How well do first-principles methods describe pyrochlore Y2Ti2O7?

C11
- calculated, r²SCAN+D4: 366 GPa
- calculated, vdW-DF3-opt2: 346 GPa
- calculated, DFT-PBE: 332 GPa
- calculated, DFT (LDA): 372 GPa
- calculated, PBE0: 372 GPa
- calculated, DFT-PBEsol: 352 GPa
- calculated, revTPSS: 342 GPa
- calculated, DFT (r2SCAN): 362 GPa
- calculated, hybrid DFT (HSE06): 371 GPa
- calculated, revPBE+D3: 339 GPa
- calculated, revPBE: 320 GPa
- calculated, MS2: 356 GPa
- calculated, RPBE: 316 GPa
- calculated, B3LYP: 357 GPa
- lab: 329.5 GPa (single crystal, resonant ultrasound spectroscopy)

Volume
- calculated, r²SCANh: 11.61 Å³/atom
- calculated, LAK: 11.97 Å³/atom
- calculated, BLYP: 12.23 Å³/atom
- calculated, DFT (LDA): 11.22 Å³/atom
- calculated, r²SCAN+rVV10: 11.61 Å³/atom
- calculated, DFT-PBEsol: 11.52 Å³/atom
- calculated, rVV10: 12.04 Å³/atom
- calculated, MS2: 11.67 Å³/atom
- calculated, DFT-PBE: 11.91 Å³/atom
- calculated, DFT (r2SCAN): 11.69 Å³/atom
- calculated, r²SCAN0: 11.49 Å³/atom
- calculated, SCAN: 11.65 Å³/atom
- calculated, PBE0: 11.59 Å³/atom
- calculated, hybrid DFT (HSE06): 11.58 Å³/atom
- lab: 11.70 Å³/atom (293 K, diffraction)

C44
- calculated, DFT-PBEsol: 101 GPa
- calculated, PBE0: 107 GPa
- calculated, DFT-PBE: 92.7 GPa
- calculated, revPBE+D3: 97.9 GPa
- calculated, BLYP: 87.5 GPa
- calculated, BEEF-vdW: 91.8 GPa
- calculated, r²SCAN0: 115 GPa
- calculated, DFT (LDA): 109 GPa
- calculated, hybrid DFT (HSE06): 107 GPa
- calculated, vdW-DF2: 88.9 GPa
- calculated, RPBE: 84.7 GPa
- calculated, rev-vdW-DF2: 99.8 GPa
- calculated, optB86b-vdW: 100 GPa
- calculated, DFT (r2SCAN): 105 GPa
- lab: 97.2 GPa (at room temperature, by resonant ultrasound spectroscopy, on a single crystal)